DFT results

Q: What does revPBE+D3(BJ) give for rhombohedral ordered InTe₀.₅Se₀.₅ (space group R3m)?
A: The formation energy is -0.33 eV/atom.

Task: estimate the PET-MAD-S 1.6 (machine-learned potential) result for W3MoSe12 (space group P4/mmm).
Answer: lowest optical phonon at the zone centre (negative if imaginary) -69.55 cm⁻¹

Q: What does HSE06@PBE give for orthorhombic Cl₆CsRbSr₂ (space group Amm2) (+0.5% biaxial strain in the (001) plane)?
A: The calculated smallest direct gap is 6.605 eV.

Task: estimate the PET-MAD-S 1.6 (machine-learned potential) result for trigonal Al₃B₂GaN₆ (space group P3m1).
Answer: bulk modulus 234 GPa

Q: What does HSE06 give for cubic Cr₂MgSe₄ (space group Fd3̄m) (at 5 GPa)?
A: The calculated band gap is 1.54 eV.

Q: What does MACE-MPA-0 (machine-learned potential) give for CdZn3O4 (space group Amm2)?
A: The shear modulus (Hill average) is 32.38 GPa, the Young's modulus (Hill average) is 88.75 GPa, the Poisson's ratio (Hill average) is 0.370, the longitudinal speed of sound in a polycrystal is 5.239 km/s, the transverse speed of sound in a polycrystal is 2.376 km/s and the elastic Debye temperature is 335.1 K.

Task: estimate the LDA (VWN) result for cubic CdS (space group Fm3̄m) (on the lattice of MnS) (remark: doubtful).
Answer: density of states within about 0.2 eV of the Fermi level 0.082 states/eV per atom

Q: What does PBEsol give for Ru2GeSi (space group P21)?
A: The shortest distance from Ge to its first shell of neighbours is 2.431 Å and the longest distance from Ge to its first shell of neighbours is 2.995 Å.

Q: What does PBEsol give for rhombohedral ordered Mg₀.₅Zn₀.₅O (space group R3̄m) (-2% uniaxial strain along [0001])?
A: The volume is 9.4 Å³/atom.

Q: What does HSE06@PBE give for a freestanding sheet of GaS?
A: The calculated band gap is 3.53 eV.

Task: estimate the PBEsol result for monoclinic CuPt (space group C2/m) (C2/m order).
Answer: volume 13.4 Å³/atom

Task: estimate the Tersoff (force field) result for wurtzite BeO (space group P6₃mc) (+1% biaxial strain in the (0001) plane, other dimensions held).
Answer: energy relative to the unstrained cell 2.543 meV/atom and mean in-plane stress, positive in tension 5.385 GPa

When NNb (Fm-3m) is measured, the volume is 10.50 Å³/atom (diffraction).
Task: estimate the PBE result for delta-NNb.
Answer: volume 10.8 Å³/atom

Q: What does r2SCAN give for rhombohedral C₅Si₃Ta₂ (space group R3m)?
A: The volume is 12.3 Å³/atom.

Task: estimate the r2SCAN+D3(BJ) result for trigonal S₂SeZn₃ (space group P3m1) (P3m1 order with 17% unlike pairs) (remark: doubtful: it includes the strain energy of another functional's geometry).
Answer: energy relative to the P3m1 order with 33% unlike pairs -0.132 meV/atom

Q: What does PBEsol give for tetragonal Al₈Co₂FeNi (space group P4/mmm) (at 4 GPa)?
A: The volume is 14.4 Å³/atom.

Task: estimate the PBEsol result for rhombohedral NbO₄Zr (space group R3̄m).
Answer: volume 10.5 Å³/atom

Q: What does RPBE give for rhombohedral GaMgOs₂Zn₄ (space group R3̄m)?
A: The density of states within about 0.2 eV of the Fermi level is 0.401 states/eV per atom.

In the lab, In (face-centred tetragonal, I4/mmm) shows a density of 7.3 g/cm³ (293 K).
Q: What does PBE give for cubic In (space group Pm3̄m) (remark: doubtful)?
A: The density is 6.581 g/cm³, the mean distance to the nearest neighbour is 3.071 Å and the mean distance from the In site to its 6 nearest neighbours is 3.071 Å.

Q: What does LDA give for tetragonal ordered Mg₀.₅Zn₀.₅Cl₂ (space group P4̄m2) (+2% uniaxial strain along [110])?
A: The calculated band gap is 3.82 eV.

Task: estimate the PET-OMat-S (machine-learned potential) result for tetragonal CoCr₃NiPd (space group P4mm).
Answer: volume 12.6 Å³/atom

Task: estimate the HSE06@PBE result for Ge3Si3N8 (space group R-3m) (+1.2% uniaxial strain along [0001]).
Answer: calculated band gap 3.81 eV

Q: What does PBEsol give for ScGa3O6 (space group Cm)?
A: The calculated smallest direct gap is 2.700 eV.

Task: estimate the PBEsol result for monoclinic O₄ScTa (space group P2₁) (+1.5% biaxial strain in the (100) plane).
Answer: lattice constant a 4.945 Å, lattice constant b 5.135 Å, lattice constant c 5.280 Å, density 7.285 g/cm³, mean distance to the nearest neighbour 2.019 Å and shortest distance from Ta to its first shell of neighbours 1.956 Å

Q: What does revPBE give for monoclinic Co₆Fe₇Ni (space group P2/m) (+0.5% biaxial strain in the (001) plane)?
A: The calculated band gap is 0.00 eV.

Q: What does LDA give for rhombohedral ordered Sn₂.₅Ge₀.₅C₂ (space group R3m) (at 20 GPa)?
A: The density of states within about 0.2 eV of the Fermi level is 0.131 states/eV per atom.

Q: What does Stillinger-Weber (force field) give for monoclinic Cd₅S₂Te₈Zn₅ (space group Cm) (+1% biaxial strain in the (100) plane)?
A: The energy relative to the unstrained cell is 1.741 meV/atom and the mean in-plane stress, positive in tension is 0.946 GPa.

Q: What does PBE give for orthorhombic FeInLi₂O₄ (space group F222)?
A: The mean electron effective mass is 6.78 m_e.

Q: What does LDA give for orthorhombic Ba₂F₁₂TaY (space group C222) (remark: doubtful)?
A: The mean electron effective mass is 5.55 m_e.

Task: estimate the GFN1-xTB (tight binding) result for In6PAs5 (space group Pm) (remark: without LO-TO splitting).
Answer: highest zone-center phonon frequency 328 cm-1

Task: estimate the PBEsol result for monoclinic ordered Hf₀.₅Ti₀.₅O₂ (space group Pc) (-1.6% biaxial strain in the (001) plane).
Answer: volume 10.5 Å³/atom

Task: estimate the PBE result for CoRu3Si4 (space group Pm) (at 2 GPa).
Answer: longest distance from Si to its first shell of neighbours 2.945 Å and change in volume -0.939 %